Computed values

Calculations on SrTiO3 [Imma] with r2SCAN+D3(BJ) yield a mean electronic relative permittivity of 5.635 and a long-wavelength refractive index (mean over directions) of 2.374. When SrTiO3 (Pm-3m) is measured, the refractive index is 2.2907 (at 1400 nm). When SrTiO3 (perovskite, Pm-3m) is measured, the electronic permittivity is 5.2. Calculations on copper [No. 225] (-1% strain applied along the [110] axis) with DFT-LDA yield a volume of 10.8 Å³/atom. In the lab, unstrained Cu (Fm-3m) shows a volume of 11.81 Å³/atom (diffraction).